Within WC, trigonal Ta5Nb in P-3m1 is found to have a calculated band gap of 0.0 eV.
Within GGA-PBEsol, monoclinic YCuGa in C2/m is found to have a volume of 18 A^3/atom.
tetragonal LaZn2GeSb in P4/nmm was studied in PET-OMat-S (machine-learned potential), where its frequency of the lowest Γ-point optical mode (negative values denote imaginary frequencies) equals 33.47 cm-1.
L21 Ni2CuSn (+3% uniaxial strain along [110]) was studied in r²SCAN, where its density equals 9.581 g cm⁻³, its mean distance to the closest neighbouring atom equals 2.562 Å, its shortest Sn–X distance (X in the first shell) equals 2.564 Å, its largest Sn–ligand distance in the first coordination shell equals 2.572 Å and its mean lateral strain ε_lat equals -1.241 %.
orthorhombic TaP in Cmcm was studied in HSE (remark: doubtful: it includes the strain energy of another functional's geometry), where its ΔH_f equals -0.7 eV atom⁻¹.
tetragonal MoFeIr2 in P4/mmm (+1.2% uniaxial strain along [001]) was studied in r²SCAN, where its mean lateral strain ε_lat equals -0.331 %.
Within GGA-PBEsol, tetragonal Rb3TcO4 in I-42m (+2% uniaxial strain along [100], other dimensions held) is found to have a m_e* of 1.49 m₀.
Within r²SCAN, monoclinic KLaZr2O6 in C2/m is found to have a volume of 19 A^3/atom.
Sr6N2BiAs in Fm-3m was studied in mBJ, where its hole effective mass (harmonic mean over directions) equals 0.321 m₀.
trigonal Sr2CoZnO2S2 in P3m1 was studied in WC, where its net magnetic moment μ equals 0.4 Bohr magnetons per atom.
high-pressure clinoenstatite (MgSiO3) was studied in GLLB-SC, where its calculated minimum direct energy gap equals 8.582 eV. Measurements on MgSiO3 (enstatite, Pbca) find a band gap of 8.8 eV (300 K, normal-incidence specular reflectance).
Within WC, trigonal CsInBiH in P3m1 (remark: doubtful) is found to have a calculated band gap of 0.0 eV.
L1₂-ordered Pt3Ag (-1% uniaxial strain along [110]) was studied in SCAN, where its average v_F equals 4.215 10⁵ m/s.
Within HSE, RbScSSe in R3m (on the lattice of KScSSe) is found to have an elastic stiffness constant C33 of 109.1 GPa, an elastic stiffness constant C44 of 39.51 GPa, a ν_H of 0.262, a longitudinal acoustic velocity (polycrystalline average) of 5.083 km/s, a v_t (polycrystal) of 2.886 km/s and a Debye temperature from elastic wave velocities of 328.6 K.
monoclinic HfSnW2O10 in Cm (on the lattice of HfVW2O10) was studied in GW (G0W0 from r²SCAN), where its calculated minimum direct energy gap equals 1.793 eV.
Within GGA-PBEsol, trigonal Nb3Mn5Co3Zn in P3m1 is found to have a net magnetic moment μ of 0.1 Bohr magnetons per atom.
Within rev-vdW-DF2, monoclinic VPtS2Se2 in Pm is found to have a density of 6.708 g cm⁻³, a mean distance to the closest neighbouring atom of 2.421 Å, an a-axis lattice constant of 8.135 Å, a b of 3.489 Å, a unit-cell parameter c of 8.219 Å and a conventional unit cell angle β of 96.58 deg.
monoclinic Pd8AuGe2 in C2/m was studied in GGA-PBEsol, where its volume equals 15 A^3/atom.
Mg2Cd2S3Se in R3m (on the lattice of Mg2Zn2S3Se) was studied in PBEsol+D3, where its calculated band gap equals 2.1 eV.
Within PET-OMat-S (machine-learned potential), CrMnNi6 in P4/mmm is found to have a frequency of the lowest Γ-point optical mode (negative values denote imaginary frequencies) of 155.1 cm-1.
Within SevenNet-l3i5 (machine-learned potential), hexagonal CsAcTe2 in P63/mmc (remark: without LO-TO splitting) is found to have a highest-frequency Γ mode without LO–TO splitting of 107 cm-1.
monoclinic ordered Al0.5Ga0.5Te in Cm was studied in rVV10, where its volume equals 32 A^3/atom.
trigonal Mg2GeO4 in P-3m1 was studied in SevenNet-l3i5+D3(BJ) (machine-learned potential), where its polycrystalline shear modulus in the Voigt-Reuss-Hill approximation equals 64.74 GPa, its VRH Young's modulus equals 163.7 GPa, its elastic stiffness constant C11 equals 176.2 GPa, its elastic stiffness constant C12 equals 70.97 GPa, its elastic stiffness constant C13 equals 63.26 GPa and its elastic stiffness constant C33 equals 326.0 GPa. When Mg2GeO4 (spinel, Fd-3m) is measured, the shear modulus is 110 GPa (single crystal, 298 K).
Within rMS-RPBEl, hexagonal BaMgSi in P63/mmc is found to have a volume of 31 A^3/atom. As measured, BaMgSi (P4/nmm) has a volume of 27.88 Å³/atom (diffraction).
Within GGA-PBEsol, monoclinic CuH3NBr in P21 is found to have a m_e* of 0.34 m₀.
hexagonal ZrO in P-62m (at 5 GPa) was studied in r²SCAN, where its ΔV/V equals -2.240 %.
Within CHGNet 0.3.0 (machine-learned potential), monoclinic MgZnMo2O8 in P2 (remark: without LO-TO splitting) is found to have a highest-frequency Γ mode without LO–TO splitting of 789 cm-1.
Within PET-OMat-S (machine-learned potential), tetragonal VNb7 in P4/mmm is found to have a frequency of the lowest Γ-point optical mode (negative values denote imaginary frequencies) of 94.45 cm-1.
cubic Zn3PbTe4 in P-43m was studied in WC, where its ΔH_f equals -0.2 eV atom⁻¹.
Within SevenNet-l3i5 (machine-learned potential), monoclinic Ca2ZrBiO6 in P21/c is found to have a volume of 14 A^3/atom.
tetragonal AgCd2AlSe4 in I-42m was studied in LDA, where its bulk elastic modulus equals 64 GPa.
Within GGA-PBEsol, tetragonal Y4AgZn in P4/mmm is found to have a calculated band gap of 0.0 eV.